First-principles data

Task: estimate the DFT-r2SCAN result for PdLaAs (No. 194).
Answer: formation energy -1.4 eV/atom

Task: estimate the r2SCAN+rVV10 result for C16H16ClNO4 (No. 9).
Answer: formation energy -0.2 eV/atom

Task: estimate the DFT-r2SCAN result for Rh2O3(II)-type diindium trioxide.
Answer: formation energy -1.8 eV/atom
Experiment gives In2O3 (Ia-3) a formation enthalpy of -925.8 kJ/mol, or -1.919 eV/atom (298 K, Kubaschewski thermochemical tables).

Task: estimate the r2SCAN+rVV10 result for AgIr2La4 (No. 166).
Answer: formation energy -0.5 eV/atom

Task: estimate the r2SCAN+rVV10 result for alpha-As2Te3 (C2/m).
Answer: formation energy 0.0 eV/atom
As measured, it has a formation enthalpy of -9 kcal/mol (298 K).

Q: What does DFT-r2SCAN give for a random solid solution of V3Si0.75Sb0.25 (No. 223)?
A: The formation energy is -0.4 eV/atom.

Task: estimate the r2SCAN+rVV10 result for a random solid solution of PbSe0.889S0.111 (No. 225).
Answer: formation energy -0.7 eV/atom

Task: estimate the r2SCAN+rVV10 result for AlAuBa2 (No. 160).
Answer: formation energy -0.5 eV/atom

Q: What does r2SCAN+rVV10 give for a random alloy of Cd0.886Zn0.114Te (F-43m)?
A: The formation energy is -0.5 eV/atom.

Task: estimate the r2SCAN+rVV10 result for Sn5Se6 (No. 12).
Answer: formation energy -0.4 eV/atom

Task: estimate the DFT-r2SCAN result for a random solid solution of W0.75Fe0.25 (No. 229).
Answer: formation energy 0.2 eV/atom

Task: estimate the DFT-r2SCAN result for a random solid solution of Zr3Ge0.5As0.5 (No. 86).
Answer: formation energy -0.7 eV/atom

Q: What does DFT-r2SCAN give for a random solid solution of NiAl0.5Zn0.5 (No. 221)?
A: The formation energy is -0.5 eV/atom.

Q: What does r2SCAN+U give for V3NbO8 (No. 8)?
A: The formation energy is -2.6 eV/atom.

Task: estimate the r2SCAN+rVV10 result for RbCl5 (Cm).
Answer: formation energy -0.9 eV/atom

Task: estimate the DFT-r2SCAN result for a random solid solution of Sc1.958Al0.042O3 (No. 206).
Answer: formation energy -3.8 eV/atom

Task: estimate the DFT-r2SCAN result for Ni2La3P2N3 (No. 139).
Answer: formation energy -1.4 eV/atom

Task: estimate the DFT-r2SCAN result for strontium iron arsenide (SrFe2As2) (No. 139).
Answer: formation energy -0.6 eV/atom

Task: estimate the r2SCAN+rVV10 result for a random solid solution of MoS1.257Se0.743 (No. 160).
Answer: formation energy -0.9 eV/atom

Q: What does DFT-r2SCAN give for a random solid solution of Sr0.65Ba0.35WO4 (No. 88)?
A: The formation energy is -2.9 eV/atom.

Q: What does r2SCAN+U give for a random solid solution of V1.5Cr0.5O3 (No. 15)?
A: The formation energy is -2.5 eV/atom.

Task: estimate the DFT-r2SCAN result for gallium orthoniobate (GaNbO4) (No. 12).
Answer: formation energy -2.6 eV/atom

Task: estimate the DFT-r2SCAN result for a random solid solution of Ni3Ge0.5Fe0.5 (No. 221).
Answer: formation energy -0.2 eV/atom

Q: What does r2SCAN+U give for Ca2MnAlO5 (Ima2)?
A: The formation energy is -3.0 eV/atom.

Task: estimate the r2SCAN+U result for a random solid solution of V0.5Pd0.5F3 (No. 15).
Answer: formation energy -2.4 eV/atom

Task: estimate the r2SCAN+rVV10 result for a random solid solution of CuAl0.375Ga0.625Te2 (No. 122).
Answer: formation energy -0.3 eV/atom

Q: What does DFT-r2SCAN give for a random solid solution of Ni3Ge0.75Sn0.25 (No. 221)?
A: The formation energy is -0.2 eV/atom.

Task: estimate the DFT-r2SCAN result for a random solid solution of Zr5Ge1.5Pt1.5 (No. 193).
Answer: formation energy -0.8 eV/atom

Q: What does DFT-r2SCAN give for zinc carbodiimide (ZnCN2) (No. 122)?
A: The formation energy is -0.1 eV/atom.

Q: What does DFT-r2SCAN give for a random solid solution of Ta0.25Nb0.75 (No. 229)?
A: The formation energy is 0.0 eV/atom.

Task: estimate the DFT-r2SCAN result for a random solid solution of Cu3As0.75Fe0.25S4 (No. 121).
Answer: formation energy -0.3 eV/atom

Task: estimate the r2SCAN+U result for a random solid solution of Y2Mo1.25Ti0.75O7 (No. 88).
Answer: formation energy -3.2 eV/atom